r2SCAN+U predicts that CaVSi₂O₇ (space group C2, No. 5) (remark: without LO-TO splitting) has a maximum zone-center phonon frequency (no LO-TO splitting) of 989 cm-1.
r2SCAN meta-GGA predicts that LiMgAlF₆ (space group P321, No. 150) (remark: without LO-TO splitting) has a maximum zone-center phonon frequency (no LO-TO splitting) of 679 cm-1.
r2SCAN meta-GGA predicts that PrBi₂O₄Cl (space group P4/mmm, No. 123) (remark: without LO-TO splitting) has a maximum zone-center phonon frequency (no LO-TO splitting) of 525 cm-1.
r2SCAN meta-GGA predicts that Sr3Sn2O7 (space group I4/mmm) (remark: without LO-TO splitting) has a maximum zone-center phonon frequency (no LO-TO splitting) of 730 cm-1.
r2SCAN meta-GGA gives Cu₆TaNbS₈ (space group P4̄m2, No. 115) (remark: without LO-TO splitting) a maximum zone-center phonon frequency (no LO-TO splitting) of 435 cm-1.
r2SCAN+rVV10 predicts that GeTeSe (space group Immm, No. 71) (remark: without LO-TO splitting) has a maximum zone-center phonon frequency (no LO-TO splitting) of 287 cm-1.
r2SCAN+U gives CaMnTeO₆ (space group P312, No. 149) (remark: without LO-TO splitting) a maximum zone-center phonon frequency (no LO-TO splitting) of 701 cm-1.
r2SCAN+U predicts that Rb₂NaCoF₆ (space group Immm, No. 71) (remark: without LO-TO splitting) has a maximum zone-center phonon frequency (no LO-TO splitting) of 521 cm-1.
r2SCAN+rVV10 gives Na(H₃PO₄)(HSO₄) (space group P2₁, No. 4) (remark: without LO-TO splitting) a maximum zone-center phonon frequency (no LO-TO splitting) of 3150 cm-1.
r2SCAN meta-GGA gives Ca4GeP4 (space group P42/nmc) (remark: without LO-TO splitting) a maximum zone-center phonon frequency (no LO-TO splitting) of 357 cm-1.
r2SCAN+rVV10 predicts that CrO₂F₂ (space group P2₁/c, No. 14) (remark: without LO-TO splitting) has a maximum zone-center phonon frequency (no LO-TO splitting) of 1091 cm-1.
r2SCAN meta-GGA predicts that Ca₃P₃N₇ (space group P2/c, No. 13) (remark: without LO-TO splitting) has a maximum zone-center phonon frequency (no LO-TO splitting) of 1154 cm-1.
r2SCAN+rVV10 predicts that C₁₂H₁₀Br₂FeN₂O₆ (space group P2₁/c, No. 14) (remark: without LO-TO splitting) has a maximum zone-center phonon frequency (no LO-TO splitting) of 3428 cm-1.
r2SCAN meta-GGA predicts that Ag₂InF₅ (space group Cmcm, No. 63) (remark: has imaginary modes; without LO-TO splitting) has a maximum zone-center phonon frequency (no LO-TO splitting) of 521 cm-1.
When CuWO4 (P-1) is measured, the highest zone-centre phonon is 905.9 cm⁻¹ (single crystal, Raman scattering). PBEsol+U gives monoclinic wolframite-type CuWO₄ (remark: without LO-TO splitting) a maximum zone-center phonon frequency (no LO-TO splitting) of 907 cm-1.
As measured, Si3N4 (beta, P63/m) has a highest zone-centre phonon of 1045 cm⁻¹ (ceramic, 300 K, micro-Raman). r2SCAN meta-GGA gives γ-Si3N4 (space group Fd-3m) (remark: without LO-TO splitting) a maximum zone-center phonon frequency (no LO-TO splitting) of 981 cm-1.